First-principles data

We ran PBEsol on L10 PdAu [P4/mmm] and found that its resistivity at 300 K is 2.6 μΩ cm. In experiments on PdAu (alloy, Fm-3m), the resistivity is 23.53 μΩ cm (293 K, recommended value from a critical evaluation of measurements). When tetragonal magnesium aluminum silicide MgAlSi [P4/nmm] (lattice fixed to that of NaAlSi) is calculated with PBEsol (remark: doubtful), the resistivity at 300 K is 20.2 μΩ cm. When B2 TiOs is calculated with r²SCAN, the resistivity at 300 K is 4.3 μΩ cm. We ran r²SCAN on rhombohedral tungsten molybdenum nitride WMoN [R3m] (lattice fixed to that of TaMoN) and found that its resistivity at 300 K is 43.1 μΩ cm. When ε-HfH2 [I4/mmm] is calculated with PBEsol, the resistivity at 300 K is 11.8 μΩ cm. We ran r²SCAN on hcp Mg [P63/mmc] and found that its resistivity at 300 K is 4.1 μΩ cm. In the lab, it shows a resistivity of 4.47 μΩ cm (hcp, 293 K). We ran PBEsol on cubic nickel silicide NiSi2 [Fm-3m] (at a pressure of 20 GPa) (remark: doubtful) and found that its resistivity at 300 K is 11.2 μΩ cm. As measured, NiSi2 (Fm-3m) at ambient pressure has a resistivity of 50 μΩ cm (295 K). When tetragonal strontium rhodium phosphide SrRh2P2 [I4/mmm] is calculated with PBEsol, the resistivity at 300 K is 31.8 μΩ cm. When hexagonal titanium niobium nitride TiNbN2 [P-6m2] (lattice fixed to that of TiMoN2) is calculated with PBEsol, the resistivity at 300 K is 26.6 μΩ cm. We ran PBEsol on Pt (at a pressure of 3 GPa) and found that its resistivity at 300 K is 7.8 μΩ cm. Experiment gives Pt (Fm-3m) at ambient pressure a resistivity of 10.5 μΩ cm (bulk). When W2PdB2 [Immm] is calculated with PBEsol, the resistivity at 300 K is 30.4 μΩ cm. When tetragonal Ti-Ru-Al compound TiRu2Al [P4/mmm] is calculated with PBEsol, the resistivity at 300 K is 10.6 μΩ cm. When H-phase Ti2AlN ((0001) in-plane biaxial strain of +2.4%) is calculated with PBEsol, the resistivity at 300 K is 20.1 μΩ cm. In the lab, unstrained Ti2AlN (P63/mmc) shows a resistivity of 34.3 μΩ cm (300 K, residual resistivity ratio 2.8). When rhombohedral Li-Zn compound Li5Zn2 [R-3m] is calculated with PBEsol, the resistivity at 300 K is 19.0 μΩ cm. We ran PBEsol on cubic Ru-Mo compound Ru3Mo [Pm-3m] and found that its resistivity at 300 K is 10.5 μΩ cm. We ran PBEsol on cubic Mo-Cu compound Mo3Cu [Pm-3m] and found that its resistivity at 300 K is 10.6 μΩ cm. We ran PBEsol on D022-TiGa3 [I4/mmm] ((001) plane strained biaxially by +1%, remaining dimensions unchanged) and found that its resistivity at 300 K is 13.0 μΩ cm. When tetragonal Ti-Mo compound TiMo3 [P4/mmm] is calculated with PBEsol, the resistivity at 300 K is 6.7 μΩ cm. We ran PBEsol on cubic La-In compound LaIn3 [Pm-3m] and found that its resistivity at 300 K is 15.8 μΩ cm. In the lab, it shows a resistivity of 15.7 μΩ cm (AuCu3 type, single crystal, 300 K, four-probe dc). When tetragonal ordered Hf0.5Zr0.5C [P4/mmm] is calculated with r²SCAN, the resistivity at 300 K is 16.3 μΩ cm. When cubic Ru-Al compound RuAl [Pm-3m] (lattice fixed to that of RuSi) is calculated with PBEsol, the resistivity at 300 K is 5.3 μΩ cm. As measured, unstrained RuAl (Pm-3m) has a resistivity of 14.3 μΩ cm (polycrystal, 300 K, van der Pauw). We ran r²SCAN on AuCu3-type YSn3 and found that its resistivity at 300 K is 27.1 μΩ cm. We ran PBEsol on trigonal Au-Pd-Ag-Sn compound AuPd2AgSn2 [P-3m1] and found that its resistivity at 300 K is 22.9 μΩ cm. We ran PBEsol on tetragonal Cu-Al compound CuAl3 [I4/mmm] and found that its resistivity at 300 K is 4.8 μΩ cm. When hexagonal La-Zn compound LaZn5 [P6/mmm] is calculated with PBEsol, the resistivity at 300 K is 29.8 μΩ cm. We ran r²SCAN on cubic scandium indium boride Sc3InB [Pm-3m] (lattice fixed to that of Sc3InN) and found that its resistivity at 300 K is 77.9 μΩ cm. We ran PBEsol on fcc Ir [Fm-3m] (+3.6% shear strain between [001] and [110]) and found that its resistivity at 300 K is 4.5 μΩ cm. Experimentally, unstrained Ir (Fm-3m) has a resistivity of 5.3 μΩ cm (293 K). When tetragonal Ta-W-Mo compound TaWMo [I4mm] is calculated with r²SCAN, the resistivity at 300 K is 4.0 μΩ cm. We ran PBEsol on Nb4Ru2CN [P-3m1] and found that its resistivity at 300 K is 58.0 μΩ cm. When hexagonal TaB2 is calculated with r²SCAN, the resistivity at 300 K is 11.6 μΩ cm. Experimentally, it has a resistivity of 33 μΩ cm (AlB2 type). When NaCl-type ScAs ((001) in-plane biaxial strain of +2%) is calculated with PBEsol, the resistivity at 300 K is 16.4 μΩ cm. In experiments on unstrained ScAs (Fm-3m), the resistivity is 219 μΩ cm (powder, 300 K, four-lead). When trigonal Ru-Rh compound Ru2Rh [P-3m1] is calculated with PBEsol, the resistivity at 300 K is 8.5 μΩ cm.